revTPSS predicts that In4SbN3 in P-43m (remark: doubtful: it includes the strain energy of another functional's geometry) has an enthalpy of formation of 0.38 eV atom⁻¹.
DFT (PBEsol) gives CsCl-type RuGa (remark: without LO-TO splitting) a maximum zone-center phonon frequency (no LO-TO splitting) of 223 1/cm.
DFT (PBEsol) predicts that shandite Ni3Sn2S2 has a length of lattice vector a of 5.425 Å, a lattice parameter c of 13.02 Å, a calculated density of 7.168 g/cm3 and an average nearest-neighbor distance of 2.315 Å. When Ni3Sn2S2 (R-3m) is measured, a = 5.464, c = 13.196 Å (diffraction) and the density is 6.97 g/cm³ (rhombohedral, calculated from X-ray cell).
r2SCAN meta-GGA gives Ta in Im-3m (+3% biaxial strain in the (001) plane, other dimensions held) a ρλ perpendicular to the c-axis of 4.790 10⁻¹⁶ Ω m², a ρλ product along [001] of 4.402 10⁻¹⁶ Ω m², an E_strain of 41.62 meV atom⁻¹ and a mean in-plane stress (negative in compression) of 11.74 GPa.
DFT (PBEsol) predicts that tetragonal CoOsAl2 in No. 123 has a bulk elastic modulus of 222 GPa.
WC predicts that hexagonal diamond silicon (+1.5% shear strain between [1-100] and [11-20]) (remark: without LO-TO splitting) has a maximum zone-center phonon frequency (no LO-TO splitting) of 512 1/cm. Measurements on unstrained Si (4-layer polytype, P63/mmc) find a highest zone-centre phonon of 516 cm⁻¹ (powder, Raman at room temperature).
DFT (PBEsol) predicts that magnesium aluminum oxide spinel (-3% biaxial strain in the (001) plane) has an average volume per atom of 9.2 Å3/atom. In the lab, unstrained MgAl2O4 (Fd-3m) shows a volume of 9.42 Å³/atom (diffraction).
DFT-LDA gives trigonal MgZnSSe in No. 156 an average volume per atom of 21.6 Å3/atom.
PET-MAD-S 1.6 (machine-learned potential) gives tetragonal MoPd3 in No. 139 an elastic tensor component C44 of 105.3 GPa, an isotropic Poisson ratio (VRH) of 0.319, an isotropic aggregate VP of 5.006 km/s, a polycrystalline transverse sound velocity of 2.580 km/s and a ΘD (elastic) of 350.0 K.
HSE06@PBE predicts that sphalerite (zinc(II) sulfide) (-1.5% biaxial strain in the (001) plane) has a calculated electronic band gap of 3.41 eV. Measurements on unstrained ZnS (zinc blende, F-43m) find a band gap of 3.7 eV.
DFT (PBEsol) gives trigonal SrMg2N2 in No. 164 (+1.6% biaxial strain in the (0001) plane) an effective mass of electrons of 0.19 m_e.
DFT (PBEsol) predicts that hexagonal Zr2RuC in No. 194 has an average volume per atom of 15.2 Å3/atom.
PET-OMAD-S (machine-learned potential) gives trigonal Pt2Cu3 in No. 164 an elastic tensor component C44 of 4.29 GPa and an isotropic Poisson ratio (VRH) of 0.440.
DFT (PBEsol) predicts that cubic ordered Mo0.25W0.75 in No. 225 has a calculated density of 17.21 g/cm3, an average nearest-neighbor distance of 2.727 Å, a length of lattice vector a of 6.299 Å, a Mo–neighbour distance averaged over the 8 closest atoms of 2.727 Å and a W–neighbour distance averaged over the 8 closest atoms of 2.727 Å.
DFT (PBE) predicts that AlB2-type HfB2 in P6/mmm (at 10 GPa) has a ρλ product along [001] of 22.46 10⁻¹⁶ Ω m².
MEAM (force field) predicts that hexagonal close-packed zirconium (+2.4% uniaxial strain along [11-20], other dimensions held) has an E_strain of 5.953 meV atom⁻¹ and a uniaxial stress σ (positive in tension) of 3.335 GPa.